According to HSEsol, ZrO2 (P42/nmc) has a computed band-gap energy of 5.68 eV. Experiment gives it a band gap of 5.8 eV (tetragonal).

According to MS2, L12 CoPt3 has a net magnetization of 0.68 μB per atom. Experiment gives CoPt3 (Pm-3m) a saturation moment per atom of 0.61 μB.

According to MS2, C15 ZrV2 (Fd-3m, no. 227) has a length of lattice vector a of 7.336 Å. As measured, it has a = 7.448 Å (MgCu2 type (C15)).

According to PBE+D3, AuI (P42/ncm) has a ΔHf of 0.04 eV/atom. As measured, AuI (P42/ncm) has a formation enthalpy of 0.2 kcal/mol (298 K).

According to vdW-DF3-opt2, B2 nickel titanium (Pm-3m, no. 221) has a ΔHf of -0.38 eV/atom. As measured, TiNi (Pm-3m) has a formation enthalpy of -15.9 kcal/mol (CsCl type, 298 K).

At the vdW-DF-cx level, rock-salt holmium mononitride shows a cell volume per atom of 14.1 Å3/atom. As measured, it has a volume of 14.47 Å³/atom (diffraction).

At the r²SCAN0 level, scheelite-type calcium tungsten oxide shows a bulk modulus B0 of 87 GPa. Measurements on it find a bulk modulus of 78 GPa.

According to r²SCANh, Re3B (Cmcm, no. 63) has a ΔHf of -0.25 eV/atom.

At the HSE06+D3 level, defect chalcopyrite mercury selenogallate shows a length of lattice vector a of 5.679 Å and a c-axis lattice parameter of 10.716 Å. Experimentally, HgGa2Se4 (I-4) has a = 5.693, c = 10.826 Å (X-ray diffraction).

According to DFT (PBEsol), inyoite (CaB3O3(OH)5·4H2O) has a rigidity modulus μ of the isotropic aggregate of 20.9 GPa, a tensile modulus (isotropic) of 52.5 GPa, an effective isotropic Poisson ratio of 0.258, a single-crystal elastic constant C11 of 73.6 GPa, a single-crystal elastic constant C12 of 20.0 GPa and a single-crystal elastic constant C13 of 21.6 GPa.

According to BLYP, corundum-type Ti2O3 (R-3c) has a rigidity modulus μ of the isotropic aggregate of 85.8 GPa, a tensile modulus (isotropic) of 225 GPa, an effective isotropic Poisson ratio of 0.313, a single-crystal elastic constant C11 of 319 GPa, a single-crystal elastic constant C12 of 142 GPa and a single-crystal elastic constant C13 of 149 GPa. Measurements on it find a shear modulus of 94.51 GPa (α-Al2O3 type, 296 K, Hill average of single-crystal constants, ultrasonic pulse) and a Poisson's ratio of 0.302 (α-Al2O3 type, 296 K, Hill average of single-crystal constants, ultrasonic pulse).

At the CAM-B3LYP level, palmierite-type barium orthovanadate (geometry: r2SCAN) shows a computed band-gap energy of 8.62 eV. As measured, it has an optical gap of 4.0 eV (rhombohedral, fundamental absorption boundary, optical absorption).